1. monoclinic C7H3IN4 (P2_1, No. 4), pressure: 4.5 GPa: r2SCAN+D3(BJ) cell parameter a 3.950 Å, b-axis lattice constant 6.490 Å, lattice constant c 12.94 Å, density ρ 2.761 g/cm³, ⟨d_NN⟩ 1.258 Å, shortest bond length from H to its first coordination sphere 1.076 Å; vs measured: C7H3IN4 (P21): a = 4.325, b = 6.907, c = 13.398 Å (100 K, X-ray diffraction, on the paper's own axes)
2. trigonal Ti2N2Te (P-3m1, No. 164): r²SCAN c33 179.3 GPa, c44 69.89 GPa, isotropic Poisson ratio (VRH) 0.289, longitudinal wave speed c_L in a polycrystal 6.032 km/s, shear sound speed (polycrystalline) 3.283 km/s, Θ_D (elastic) 449.1 K
3. orthorhombic Ba2HfOS3 (Immm, No. 71), (001) biaxial strain, ε = +0.5%: GW (G0W0@r2SCAN) calculated lowest direct bandgap 3.110 eV
4. monoclinic TiMn2S6 (C2/m, No. 12): LDA (remark: doubtful: it includes the strain energy of another functional's geometry) ΔE_f -1.0 eV/atom